{"formula": "TaSi (011) surface", "sg": "Immm", "xc": "r2SCAN", "surface energy σ [J/m2]": 2.1}
{"formula": "SrPdSi", "sg": "P213", "case": "neutral point defect V_Sr", "xc": "r2SCAN", "net moment change per monovacancy (ΔM_vac) [Bohr magnetons]": 0.00}
{"formula": "TiV2O4 (331) surface", "sg": "Fd-3m", "xc": "r²SCAN+U", "surface energy σ [J/m2]": 1.8}
{"formula": "SrMg5", "sg": "P6/mmm", "case": "no spin", "xc": "r²SCAN+rVV10", "formation enthalpy [eV/atom]": -0.1}
{"formula": "Cu3Se2", "sg": "P-421m", "xc": "r2SCAN", "mean atomic volume [Å³/atom]": 17, "observed": "volume 17.56 Å³/atom (diffraction)"}
{"formula": "HgBeTe2 (103) surface", "sg": "I-42d", "xc": "r²SCAN+rVV10", "surface energy σ [J/m2]": 0.5}
{"formula": "Ca2Rh2As", "sg": "Fdd2", "xc": "r²SCAN+rVV10", "theoretical VBM–CBM gap [eV]": 0.0}
{"formula": "CaTi63", "sg": "Fmm2", "xc": "r2SCAN", "shear modulus G [GPa]": 51, "E-modulus [GPa]": 132}